Q: What does DFT-PBEsol give for TiMoGe4 (F222)?
A: The V/N is 15.2 Å3/atom.

Task: estimate the HSE06+D3 result for neon (P6₃/mmc, hexagonal) (remark: doubtful: two programs disagree under rVV10).
Answer: V/N 18.3 Å3/atom

Q: What does PET-MAD-S 1.6 (machine-learned potential) give for Sc4ZrS (C2/c) (at 1 GPa)?
A: The V/N is 22.9 Å3/atom.

Q: What does MACE-MPA-0 (machine-learned potential) give for Mn₄PAs₃ (Pm, monoclinic) (+1.2% uniaxial deformation along [001])?
A: The V/N is 13.8 Å3/atom.

Q: What does DFT-HSE06 give for ZnAl₂GeO₆ (R3, rhombohedral)?
A: The V/N is 9.1 Å3/atom.

Task: estimate the PET-OMAD-S (machine-learned potential) result for Hg₃Cu₇ (C2/m, monoclinic) (-1.5% uniaxial deformation along [001]).
Answer: V/N 13.9 Å3/atom

Task: estimate the DFT-PBEsol result for TiSiC₂ (R3m, rhombohedral) (R3m chemical order, 12% hetero-pairs).
Answer: V/N 11.6 Å3/atom

Task: estimate the DFT-PBEsol result for Mg₂Sc₃MnS₈ (R3̄m, rhombohedral) (at 2 GPa).
Answer: V/N 20.0 Å3/atom

Q: What does DFT-r2SCAN give for Sr₃MoO₆ (C2/m, monoclinic)?
A: The V/N is 14.9 Å3/atom.

Task: estimate the HSE12 result for Ti5Ir6Al (Immm).
Answer: V/N 14.5 Å3/atom

Q: What does MACE-MPA-0 (machine-learned potential) give for Na₄Y₂ScInSe₈ (C2/m, monoclinic)?
A: The V/N is 25.2 Å3/atom.

Task: estimate the DFT-HSE06 result for Hf₂ZrNi₄Ge₂Si₂ (Immm, orthorhombic).
Answer: V/N 14.3 Å3/atom

Q: What does DFT-PBEsol give for Sn₆TeSe (Pmm2, orthorhombic)?
A: The V/N is 27.6 Å3/atom.

Q: What does MACE-MPA-0+D3(BJ) (machine-learned potential) give for Hg₃Cd₂S₅ (R3m, rhombohedral)?
A: The V/N is 25.8 Å3/atom.

Task: estimate the HSE06+D3 result for C₂H₉N₄O₄P (Cc, monoclinic) (at 2 GPa).
Answer: V/N 8.2 Å3/atom
Experiment gives C2H9N4O4P (Cc) at ambient pressure a volume of 9.31 Å³/atom (293 K, diffraction).

Task: estimate the DFT-PBEsol result for Sr₆TaO₈ (Fm3̄m, cubic).
Answer: V/N 17.2 Å3/atom

Task: estimate the PET-OMAD-S (machine-learned potential) result for Pb₅CdSeTe₅ (P3m1, trigonal) (-2.4% (0001) biaxial strain).
Answer: V/N 30.8 Å3/atom

Task: estimate the rVV10 result for tin(IV) bromide (C2/c, monoclinic) (at 8 GPa).
Answer: V/N 26.3 Å3/atom
As measured, SnBr4 (P21/c) at ambient pressure has a volume of 38.96 Å³/atom (diffraction).

Q: What does PET-OMat-S (machine-learned potential) give for Ti₃WAl₂ (P4/mmm, tetragonal)?
A: The V/N is 16.3 Å3/atom.

Q: What does r2SCAN+D3(BJ) give for niobium diselenide (P6₃mc, hexagonal)?
A: The V/N is 21.8 Å3/atom.
Experimentally, NbSe2 (P-6m2) has a volume of 22.24 Å³/atom (diffraction).

Task: estimate the r2SCAN-L result for Cr₃Sn (Pm3̄n, cubic).
Answer: V/N 13.5 Å3/atom

Q: What does DFT (LDA) give for VPt (P4/mmm, tetragonal)?
A: The V/N is 13.5 Å3/atom.
Experimentally, VPt (P4/mmm) has a volume of 14.08 Å³/atom (diffraction).

Task: estimate the PET-OMat-S (machine-learned potential) result for HgBr₃ (C2, monoclinic).
Answer: V/N 44.0 Å3/atom

Q: What does DFT-PBEsol give for HfFeZn₄ (F4̄3m, cubic)?
A: The V/N is 13.7 Å3/atom.